Calculated properties

wurtzite CdSe in P63mc; PBEsol (remark: without LO-TO splitting); highest-frequency Γ mode without LO–TO splitting: 186 cm⁻¹
HgPbSe₂ (mercury lead selenide) in P3m1; RPBE (remark: without LO-TO splitting); highest-frequency Γ mode without LO–TO splitting: 146 cm⁻¹
HgCd₃S₂Se₂ in P3m1, (0001)-plane biaxial strain: +3%; SevenNet-l3i5+D3(BJ) (machine-learned potential) (remark: without LO-TO splitting); highest-frequency Γ mode without LO–TO splitting: 260 cm⁻¹
8H-ZnS; PBEsol (remark: without LO-TO splitting); highest-frequency Γ mode without LO–TO splitting: 339 cm⁻¹; vs lab value: ZnS (F-43m): highest zone-centre phonon = 277.5 cm⁻¹ (16 K, Raman scattering)
InGa₂As₃ (indium gallium arsenide) in Imm2, (010)-plane biaxial strain: -0.5%; GFN1-xTB (tight binding) (remark: without LO-TO splitting); highest-frequency Γ mode without LO–TO splitting: 255 cm⁻¹
CaF2-type PtGa₂; LDA (remark: without LO-TO splitting); highest-frequency Γ mode without LO–TO splitting: 174 cm⁻¹
VW₂CN₂ in Cm; PET-MAD-S 1.6 (machine-learned potential) (remark: without LO-TO splitting); highest-frequency Γ mode without LO–TO splitting: 632 cm⁻¹
GeSc₂Te₄ in I4̄m2; SevenNet-l3i5 (machine-learned potential) (remark: without LO-TO splitting); highest-frequency Γ mode without LO–TO splitting: 183 cm⁻¹
ScSbSeTe₂, sheet; LDA (remark: without LO-TO splitting); highest-frequency Γ mode without LO–TO splitting: 258 cm⁻¹
Mg-La-Zn compound MgLa₆Zn in P4/mmm; PET-OMAD-S (machine-learned potential) (remark: without LO-TO splitting); highest-frequency Γ mode without LO–TO splitting: 180 cm⁻¹
hcp Ir, (0001)-plane biaxial strain: -3%, cell clamped out of plane; SevenNet-0 (machine-learned potential) (remark: without LO-TO splitting); highest-frequency Γ mode without LO–TO splitting: 143 cm⁻¹
Cu₄SSeTe₂ in P3m1; MACE-MPA-0 (machine-learned potential) (remark: without LO-TO splitting); highest-frequency Γ mode without LO–TO splitting: 297 cm⁻¹
MgCd₄O₅ (magnesium cadmium oxide) in R3m; MACE-MPA-0 (machine-learned potential) (remark: without LO-TO splitting); highest-frequency Γ mode without LO–TO splitting: 535 cm⁻¹
Ge3Si in P-4m2; GFN1-xTB (tight binding) (remark: without LO-TO splitting); highest-frequency Γ mode without LO–TO splitting: 318 cm⁻¹
tetragonal WO₃ in P4/nmm, (001)-plane biaxial strain: +0.75%; PBEsol (remark: without LO-TO splitting); highest-frequency Γ mode without LO–TO splitting: 1006 cm⁻¹
rutile-type PdF₂; MACE-MPA-0 (machine-learned potential) (remark: without LO-TO splitting); highest-frequency Γ mode without LO–TO splitting: 340 cm⁻¹